CoPtSi4 (P4/mmm) by PET-OMat-S (machine-learned potential) => volume 14.4 A^3/atom
(110)-oriented Ti2HgSn surface (Pmmm), thickness t = 4.8 Å by DFT (PBEsol) => avg. NN distance rNN 2.697 Å, separation of the film's two opposite outermost atomic planes 3.513 Å, shortest nearest-neighbor distance 2.529 Å
alpha-Si3N4, neutral N vacancy (site 1 of 4), nitrogen-rich, 28 atoms/cell by DFT (PBEsol) (remark: doubtful) => energy of formation 5.50 eV
TaRuN (P4/nmm) by r2SCAN meta-GGA => density of states N(E) averaged over approximately EF ± 0.2 eV 0.597 states/eV per atom
Hf2Zr2TiWN6 (C2) by LAK (remark: doubtful: it includes the strain energy of another functional's geometry) => energy relative to the composition-weighted average of HfZrTiN3 and HfZrWN3 in their Imm2 forms -7.096 meV atom⁻¹
KAuO2 (P21/c) by DFT (PBEsol) => volume 16.0 A^3/atom; vs observed: KAuO2 (Pmmm): volume = 15.75 Å³/atom (diffraction)
Hf2ZrS6 (C2/m) by PET-OMat-S+D3(BJ) (machine-learned potential) => Voigt–Reuss–Hill shear modulus 28.79 GPa, aggregate Young's modulus Y (VRH) 70.40 GPa
NbWS2Se2 (Cm), sheet, 1 layer by DFT-LDA (remark: doubtful) => electron work function 6.02 eV
theta-Al2O3 (C2/m), neutral O interstitial, 30-atom cell by DFT (PBEsol) => maximum host-atom displacement 0.329 Å
SrAu5 (P6/mmm) by DFT (PBE) => volume 21.9 A^3/atom; vs observed: volume = 21.10 Å³/atom (diffraction)
tetradymite-type Sb2SeTe2 (R-3m), neutral Sb vacancy, 35-atom cell by r2SCAN+D3(BJ) => theoretical largest eigenvalue gap in the neighborhood of the Fermi level 0.280 eV, theoretical HOMO-LUMO gap 0.000 eV; vs observed: undoped Sb2SeTe2 (R-3m): band gap = 0.34 eV (296 K, optical transmission)
alpha-TeO2 (P41212), (001) surface, 9.3 Å film by DFT (PBE) (remark: doubtful: it includes the strain energy of another functional's geometry) => γ_surf 0.82 J/m2
Mg2GeHfO6 (R3), Al substituting for Hf, 1 in 4 by r2SCAN+D3(BJ)-ATM => net spin magnetisation per cell 1 μB, largest local spin magnetic moment μ_spin 0.137 μB
Na2CdPb (F-43m), (110) surface, 5.3 Å film by DFT-LDA (remark: doubtful) => density of states N(E) averaged over approximately EF ± 0.2 eV 0.153 states/eV per atom
(010)-oriented monoclinic ZrO2 surface (P21/c), thickness t = 10.5 Å by DFT-LDA => EA 1.86 eV; vs observed: ZrO2 (phase not stated): electron affinity = 2.5 eV
3R-WS2 by GLLB-SC => theoretical energy gap 1.55 eV; vs observed: optical gap = 2.07 eV (3R)
theta-TaN (P-6m2), (11-20) surface, 10.2 Å film by PW91 => density of states N(E) averaged over approximately EF ± 0.2 eV 0.414 states/eV per atom
Cs2NbSbW2O12 (C2/m) by DFT (PBE) => theoretical energy gap 2.88 eV
HfZr3Mn8 (P3m1) by DFT (PBEsol) => magnetic moment per atom 0.31 μ_B/atom
HfMoP2 (Imm2) by DFT-LDA => density of states N(E) averaged over approximately EF ± 0.2 eV 0.209 states/eV per atom, average Fermi velocity 2.933 10⁵ m/s
TiTaSi4 (F222) by DFT (PBEsol) => unit-cell parameter a 4.774 Å, unit-cell parameter b 8.239 Å, length of lattice vector c 8.566 Å, D_calc 6.725 g/cm³, avg. NN distance rNN 2.530 Å, mean separation ⟨d⟩ between tantalum and its 10 closest neighbors 2.680 Å
(110)-oriented IrCoAl2 surface (Fm-3m), thickness t = 8.3 Å by DFT (PBEsol) => γ_surf 2.25 J/m2
(11-20)-oriented O3-NaCoO2 surface, thickness t = 5.9 Å by DFT (PBE) => EA 3.38 eV
(11-20)-oriented WAlN2 surface (P3m1), thickness t = 7.5 Å by DFT (PBE) => density of states N(E) averaged over approximately EF ± 0.2 eV 0.175 states/eV per atom